Simulation summary

Compound & Symmetry & Case & Functional & Result & experiment \\
\hline
Mn$_5$Ge$_3$C & P6$_3$/mcm, No. 193 & - & r²SCAN & magnetic moment 1.5 μB/atom & - \\
Ti$_5$O$_9$ & P4/m, No. 83 & - & r²SCAN+U & volume per atom 12 Å³/atom & Ti5O9 (P-1): volume = 10.61 Å³/atom (diffraction) \\
Fe$_3$Na$_2$O$_5$ & P$\bar{3}$m1, No. 164 & - & r²SCAN+U & volume per atom 11 Å³/atom & - \\
Ni$_2$KTe$_2$ & I4/mmm, No. 139 & non-spin-polarized & r²SCAN+rVV10 & density ρ 5.86 g/cm^3; atomisation energy per atom 3.59 eV/atom; DOS(E$_F$) 0.945 per eV per atom & - \\
MgLu$_3$C & Pm$\bar{3}$m, No. 221 & - & r²SCAN & E$_{form}$ -0.3 eV/atom & - \\
orthorhombic germanium monosulfide & - & - & r²SCAN+rVV10 & density ρ 4.12 g/cm^3; formation energy ΔE$_{cp}$ relative to the most competing phases 20 meV/atom; atomisation energy per atom 3.85 eV/atom & density = 4.24 g/cm³ (single crystal, 298 K), cohesive energy = 715 kJ/mol (heats of formation) \\
trirutile VTa$_2$O$_6$ & - & - & r²SCAN+rVV10 & density ρ 8.21 g/cm^3 & - \\
Cu$_3$KO$_2$ & R3m, No. 160 & - & HSE06 & calculated bandgap energy 2.5 eV & - \\